compound, space group, case, measured, functional, remark, result
hexagonal VTe2, #187, -, -, LDA+SOC, -, max. atomic spin moment m_s 0.799 Bohr magnetons; maximum magnitude of the site-projected orbital moment 0.012 Bohr magnetons
rhombohedral GaAl2B2Sb5, #160, -1% axial strain in the [0001] direction, -, DFT-r2SCAN, -, mean atomic volume 24.6 A^3/atom
tetragonal BeOsPb, #107, -, -, TM, -, formation energy 0.37 eV atom⁻¹
hexagonal SrAu5, #191, lattice fixed to that of SrPt5, -, DFT (LDA), -, lowest optical phonon frequency at Γ (imaginary shown as negative) -38.25 1/cm
rhombohedral Ti3Te2Se, #155, -, -, HISS, -, mean atomic volume 19.2 A^3/atom
tetragonal Ta2AuZn, #123, -, -, HSEsol, -, Debye temperature from elastic constants 301.2 K
Ta3ZrW2, P4/mmm, +2% uniaxial strain along [001], -, DFT-PBEsol, -, mean atomic volume 17.7 A^3/atom
1T-SnS2, -, -, -, vdW-DF2, -, mean atomic volume 26.0 A^3/atom
triclinic LiAgMgSiSe3Te, #1, -, -, DFT-HSE06, -, mean atomic volume 25.8 A^3/atom
trigonal ordered Si0.5Ge0.5, #156, -, "Si0.5Ge0.5 (diamond-type random alloy, Fd-3m): highest zone-centre phonon = 490 cm⁻¹ (film, 300 K, Raman scattering)", MACE-MPA-0 (machine-learned potential), without LO-TO splitting, highest optical phonon frequency at Γ 384 1/cm
Ruddlesden-Popper Ba2ZrO4, #139, "uniaxial strain ∥ [100]: +2%, transverse dimensions constant", -, DFT-HSE06, -, computed E_gap 4.51 eV
SrB2ZrS3O3, P1, -, -, DFT-HSE06, -, computed lowest direct band-gap energy E_dir 3.488 eV; G_H 30.07 GPa; aggregate Young's modulus Y (VRH) 76.92 GPa; Hill-averaged Poisson ratio 0.279; longitudinal sound velocity v_l (polycrystalline) 5.358 km/s; S-wave velocity of the polycrystalline material 2.966 km/s
L21 MnCo2Ge, -, +0.8% axial strain in the [111] direction, "unstrained MnCo2Ge (L21 Heusler, Fm-3m): band gap = 0 eV (metallic, no gap)", DFT-HSE06, -, computed E_gap 0.00 eV
orthorhombic CsS, #71, -, volume = 43.97 Å³/atom (diffraction), DFT-r2SCAN, -, mean atomic volume 43.1 A^3/atom
rhombohedral La2Rh3Ge, #166, -, -, PBEsol+DMFT, -, largest paramagnetic-state d-shell local moment at long times 0.017 Bohr magnetons; maximum instantaneous local moment of a d shell 1.204 Bohr magnetons; quasiparticle mass enhancement 1.062
rhombohedral In2Al2P3Sb, #160, "(11-20) biaxial strain, ε = -1%", -, PET-OMat-S (machine-learned potential), without LO-TO splitting, highest optical phonon frequency at Γ 426 1/cm